Computed values

Compound	Space group	measured	Theory	Remark	Formation energy [eV per atom]
CdP4	P21/c	-	optB86b-vdW	-	-0.08
Ni3P	I-4	formation enthalpy -220 kJ/mol	PET-OMat (a learned potential that was trained on PBE), at its own relaxed structure and not DFT's	-	-0.45
D022 NbAl3	-	-	DFT-PBE	-	-0.42
2H-WSe2	-	formation enthalpy -190 kJ/mol, or -0.64 eV per atom (at 298 K)	RPBE	it relaxed far from the starting structure	-0.50
chromite (FeCr2O4)	-	formation enthalpy -1444.7 kJ/mol (chromite, 298 K)	DFT-HSE06	-	-2.19
beta-Ga2O3	-	formation enthalpy -1089.1 kJ/mol (monoclinic, 298 K)	PET-MAD (a learned potential that was trained on r²SCAN), at its own relaxed structure and not DFT's	-	-2.09
TbMnO3	Pnma	-	HSEsol	-	-2.96
Ni3Sn4	C2/m	formation enthalpy -177.3 kJ/mol	DFT-PBE	-	-0.22